Computed values

Ba3Pb2Nb4O15 (P3m1) was studied in DD-PBE0, where its calculated lowest direct bandgap equals 4.332 eV.
Within HSE12, TiSn3SSe7 (P3m1) (at 3 GPa) is found to have a calculated lowest direct bandgap of 1.263 eV.
Within LDA, Ga2Al4P3As3 (Pm) (-1.5% biaxial strain in the (001) plane) is found to have a calculated lowest direct bandgap of 1.173 eV.
K2SnI6 (P4/mnc) was studied in PBEsol, where its calculated lowest direct bandgap equals 0.725 eV.
Within PBEsol, Ba2LaBiO6 (R-3) is found to have a calculated lowest direct bandgap of 2.245 eV. Measurements on Ba2LaBiO6 (monoclinic double perovskite, C2/m) find an optical gap of 1.77 eV (powder, diffuse reflectance).
TlPbI3 (Pnma) was studied in evGW0@PBEsol, where its calculated lowest direct bandgap equals 3.328 eV. Experimentally, TlPbI3 (Cmcm) has a band gap of 2.25 eV (single crystal).
Within r2SCAN, GaAl3P2As2 (Amm2) (-0.8% biaxial strain in the (010) plane) is found to have a calculated lowest direct bandgap of 1.714 eV.
Within PBEsol+D3, PbMg2Cl6 (P-31m) (+2.25% shear strain between [1-100] and [11-20]) is found to have a calculated lowest direct bandgap of 4.127 eV.
anatase-type ZrO2 (I41/amd) was studied in r2SCAN, where its calculated lowest direct bandgap equals 4.739 eV. Experimentally, ZrO2 (monoclinic, P21/c) has a smallest direct gap of 5.3 eV (electron energy loss spectroscopy).
Within HSE06, MgZn3S2Se2 (Pmm2) is found to have a calculated lowest direct bandgap of 2.878 eV, a Hill shear modulus of 27.35 GPa, a VRH-averaged elastic modulus E of 71.86 GPa, a VRH Poisson's ratio of 0.314, an aggregate compressional wave velocity V_P of 4.937 km/s and a S-wave velocity of the polycrystalline material of 2.573 km/s.
Within B3LYP, SbNbO4 (Cmc21) is found to have a calculated lowest direct bandgap of 3.873 eV. In the lab, SbNbO4 (Pna21) shows a band gap of 3.1 eV (powder, diffuse reflectance).
cristobalite-type GeO2 (P41212) (+2.4% biaxial strain in the (100) plane, other dimensions held) was studied in PBEsol, where its calculated lowest direct bandgap equals 3.381 eV. As measured, unstrained GeO2 (rutile, P42/mnm) has a band gap of 4.68 eV (10 K, optical absorption).